PBEsol run on rhombohedral AlBNSb (space group R3m) finished: formation energy = -0.23 eV/atom
MACE-MPA-0 (machine-learned potential) run on orthorhombic HfSiO4 (hafnium silicate) (space group Cmmm) finished: formation energy = -3.10 eV/atom; vs experiment: HfSiO4 (I41/amd): formation enthalpy -2050 kJ/mol (powder, 298 K, drop solution calorimetry)
PBEsol run on tetragonal VNbO4 (space group P-4m2) finished: formation energy = -2.47 eV/atom
PET-OMat-S (machine-learned potential) run on tetragonal ScNbMnCo (space group P4mm) finished: formation energy = -0.16 eV/atom
LDA run on Nb3AlC2 (space group P63/mmc) (remark: doubtful: it includes the strain energy of another functional's geometry) finished: formation energy = -0.63 eV/atom
SevenNet-0 (machine-learned potential) run on tetragonal LaFe2P2 (space group I4/mmm) finished: formation energy = -1.04 eV/atom
LDA run on SnPbS2 (space group P4/mmm) finished: formation energy = -0.58 eV/atom
PET-OMat-S (machine-learned potential) run on TiPtS4 (space group P2/m) (remark: doubtful: it includes the strain energy of another functional's geometry) finished: formation energy = -0.75 eV/atom
SevenNet-0 (machine-learned potential) run on rhombohedral SrAl2HfO6 (space group R32) finished: formation energy = -3.04 eV/atom
PET-OMat-S (machine-learned potential) run on orthorhombic Ba4MgZnAs4 (space group I222) finished: formation energy = -0.98 eV/atom
PBE run on CsCl-type LiAu (space group Pm-3m) finished: formation energy = -0.54 eV/atom
PBE run on Dy2Ti3Ni9As7 (space group P-6) finished: formation energy = -0.78 eV/atom
PBE+D3(BJ) run on hexagonal Rb4PCl (space group P-6m2) finished: formation energy = -0.77 eV/atom
PBE run on tetragonal Pb5C2Ge3 (space group I-4m2) finished: formation energy = 0.85 eV/atom
r2SCAN run on rhombohedral Y3AlO6 (space group R3) finished: formation energy = -3.62 eV/atom
r2SCAN+D3(BJ) run on In5GaSb6 (space group P3m1) (remark: doubtful: it includes the strain energy of another functional's geometry) finished: formation energy = -0.18 eV/atom